Calculated properties

L12 Pt3In
functional: WC
electronic density of states near the Fermi level (within about 0.2 eV): 0.766 states/eV per atom
average Fermi velocity: 3.919 10⁵ m/s

uranium ruthenium silicide (URu2Si2) [I4/mmm]
functional: PBEsol
remark: not the ground state
volume: 15.8 Å^3/atom
experimental value: volume 16.32 Å³/atom (diffraction)

4H-SiC [P63mc], +4.5% shear strain between [1-100] and [11-20]
functional: HSE06
calculated direct band gap: 4.203 eV
harmonic mean of the directional hole effective masses: 0.630 m_e
energy relative to the unstrained structure: 13.49 meV per atom
tangential stress: 9.354 GPa
experimental value: unstrained SiC (3C, F-43m): smallest direct gap 6.0 eV (298 K); unstrained SiC (4H, P63mc): hole mass 1 m_e (density-of-states)

Cd3SbCl3 [Pm]
functional: LDA
remark: doubtful: it includes the strain energy of another functional's geometry
ΔEf: -0.69 eV atom⁻¹

AgHg2GaTe4 [I-4]
functional: r2SCANh
calculated direct band gap: 0.522 eV

K2SrPbSn2O7 [P3]
functional: PBEsol
E_onset (α = 10 μm⁻¹): 3.001 eV
R(589 nm): 12.67 %
real part of the complex refractive index at 589 nm: 2.106
imaginary part of the refractive index at 589 nm: 0.000
real part of the complex refractive index at 193 nm: 1.635
imaginary part of the refractive index at 193 nm: 0.753

Zr4Ti2BSb2 [Amm2], biaxially strained by +2% in the (100) plane
functional: mBEEF
electronic density of states near the Fermi level (within about 0.2 eV): 0.410 states/eV per atom

CeAg2In [P42/mmc]
functional: r²SCAN
remark: doubtful: it includes the strain energy of another functional's geometry
relative energy vs. Fm-3m ordering: 236.1 meV per atom

nickel silicide (Ni3Si) [Pm-3m], [110]–[001] shear strain: +2.4%
functional: r²SCAN
calculated energy gap: 0.00 eV
experimental value: unstrained Ni3Si (Pm-3m): band gap 0 eV (metallic, no gap)

C7H5BrTe2 [P2_1]
functional: rVV10
ΔEf: 0.18 eV atom⁻¹

KAg3ZnC6N6 [P312]
functional: GW (G0W0@HSE06)
calculated direct band gap: 5.162 eV

Y6AsBi3Sb2 [C2], +3% uniaxial strain along [100]
functional: LDA
electronic density of states near the Fermi level (within about 0.4 eV): 0.185 states/eV per atom